[PET-OMat-S (machine-learned potential)] trigonal TaNb3RuN5 (tantalum niobium ruthenium nitride) (P3m1, trigonal): mean atomic volume = 11 Å^3/atom
[r2SCAN meta-GGA] Cu10SnGe (C2/m): mean atomic volume = 13 Å^3/atom
[DFT (PBEsol)] orthorhombic Pt4AgTi5 intermetallic (Pmmm, orthorhombic): mean atomic volume = 15 Å^3/atom
[HSE06 hybrid DFT] antiperovskite tetramanganese nitride (Pm-3m, cubic): mean atomic volume = 14 Å^3/atom; vs observed: volume 11.57 Å³/atom (diffraction)
[r2SCAN meta-GGA] Zr5RuAl4 (P4/mmm): mean atomic volume = 19 Å^3/atom
[MACE-MPA-0 (machine-learned potential)] BeZn4SSe4 (R3m): mean atomic volume = 22 Å^3/atom
[HSE06 hybrid DFT] CaMg5P4 (P-3m1), +0.8% biaxial strain in the (0001) plane: mean atomic volume = 21 Å^3/atom
[GAM] rhombohedral Al4In4NAs7 (R3m, rhombohedral), at a pressure of 1 GPa: mean atomic volume = 25 Å^3/atom
[HSE03] cubic Cd4LaY intermetallic (F-43m, cubic): mean atomic volume = 25 Å^3/atom
[DFT (PBEsol)] L12 Pd3V, [111] axis strained uniaxially by +2.25% (remark: not the ground state): mean atomic volume = 14 Å^3/atom; vs observed: unstrained Pd3V (I4/mmm): volume 14.34 Å³/atom (diffraction)
[DFT-LDA] monoclinic Ge4S2SeTe (Cm, monoclinic), at a pressure of 1.5 GPa: mean atomic volume = 21 Å^3/atom
[PET-OMat-S (machine-learned potential)] tetragonal TaGaAl2 intermetallic (I4/mmm, tetragonal): mean atomic volume = 16 Å^3/atom